First-principles data

formula & symmetry & system & measured & theory & remark & result \\
\hline
TaMoC2 & R-3m & +3.6% biaxial strain in the (10-10) plane, other dimensions held & - & DFT (PBEsol) & - & mean NN distance 2.219 Å; minimum distance from Ta to its nearest neighbors 2.218 Å; maximum distance from Ta to its first-shell neighbors 2.257 Å \\
B$_{2}$NSb & Amm2, no. 38 & keeping the B$_{2}$NAs lattice & - & r2SCAN+D3(BJ) & - & mean NN distance 1.586 Å; average of the 3 shortest interatomic distances from the Sb site 1.946 Å \\
Pt$_{3}$NiSi$_{4}$ & Pm, no. 6 & +3% biaxial strain parallel to (001) & - & DFT (PBE) & - & volume per atom 15.0 Å³ per atom \\
zincblende SiGe & - & +1.6% biaxial strain parallel to (110) & - & MS2 & - & volume per atom 21.9 Å³ per atom \\
Ti$_{3}$MoS$_{8}$ & P$\bar{6}$m2, no. 187 & ε_[11$\bar{2}$0] = +2.4%, uniaxial & - & PBE+D3(BJ) & - & computed bandgap 0.00 eV \\
Na$_{2}$F & P$\bar{3}$m1, no. 164 & - & - & PET-OMat-S (machine-learned potential) & without LO-TO splitting & highest optical phonon frequency at Γ 220 cm^-1 \\
MgZn3O4 & Amm2 & -3.6% biaxial strain in the (010) plane & Mg0.25Zn0.75O (alloy, wurtzite, P63mc): band gap 3.8 eV (film, 300 K, optical absorption) & PBE0@PBE & - & computed bandgap 3.86 eV \\
BaCa$_{2}$As$_{2}$ & P$\bar{3}$m1, no. 164 & - & - & DFT-LDA & - & volume per atom 31.0 Å³ per atom \\
PbGe & I$\bar{4}$m2, no. 119 & - & - & DFT-LDA & - & DOS near E$_{F}$ (about ±0.2 eV) 0.460 states/eV per atom; avg. Fermi velocity v$_{F}$ 12.41 10⁵ m/s \\
Ta$_{5}$HfC$_{3}$Si$_{3}$ & Cm, no. 8 & - & - & SCAN & doubtful: it includes the strain energy of another functional's geometry & E$_{f}$ -0.41 eV atom⁻¹ \\
LuCo$_{4}$B & P6/mmm, no. 191 & keeping the YCo$_{4}$B lattice & unstrained LuCo4B (P6/mmm): saturation moment per atom 0.357 μB & DFT (PBEsol) & - & magnetization M 0.61 μ_B/atom \\
FeRuTe2Se2 & #10 & - & - & DFT (PBE) & doubtful & length of lattice vector a 5.134 Å; b 3.846 Å; c-axis lattice parameter 6.141 Å; volumetric mass density 7.819 g/cm^3; mean NN distance 2.476 Å; conventional-cell β 93.11 degrees \\
As$_{3}$Sb & Pm, no. 6 & - & - & DFT (PBEsol) & - & minimum distance from Sb to its nearest neighbors 2.714 Å; maximum distance from Sb to its first-shell neighbors 3.031 Å \\
Al$_{2}$CS & R$\bar{3}$m, no. 166 & ε_[1$\bar{1}$00] = +0.5%, uniaxial & - & SevenNet-l3i5 (machine-learned potential) & - & strain energy per atom 0.194 meV atom⁻¹; longitudinal stress in uniaxial tension (+) or compression (−) 1.009 GPa \\
HfZr$_{3}$O$_{8}$ & C2/m, no. 12 & under 8 GPa pressure & - & DFT-LDA & - & volume per atom 10.2 Å³ per atom \\
TiNbAlC & P-3m1 & P-3m1 order with 17% unlike pairs & - & DFT (PBEsol) & - & volume per atom 13.9 Å³ per atom \\